DFT results

r2SCAN gives the (010) surface of Mg2TiO4 (Pnma) an IP of 5.9 eV.

r2SCAN predicts that a (110)-oriented surface of chalcopyrite copper indium telluride has an IP of 4.8 eV.

r²SCAN+rVV10 predicts that a (0001)-oriented surface of palladium dioxide (P3̄m1) has an IP of 7.7 eV.

r2SCAN gives a (011̄1)-oriented surface of neodymium oxysulfide (P3̄m1) (remark: 4f levels left out) an IP of 5.2 eV.

r2SCAN predicts that the (0001) surface of Li5Nd4LuSe2S8 (R-3m) (remark: 4f levels left out) has an IP of 4.6 eV.

PBE predicts that a (210)-oriented surface of rock-salt tin selenide (Fm3̄m) has an IP of 4.3 eV. Experiment gives SnSe (orthorhombic (GeS-type, Pnma)) an ionisation energy of 4.92 eV ((100) face, XPS secondary cut-off).

r²SCAN+D4 predicts that the (001) surface of ThNI (P4/nmm) has an IP of 6.2 eV.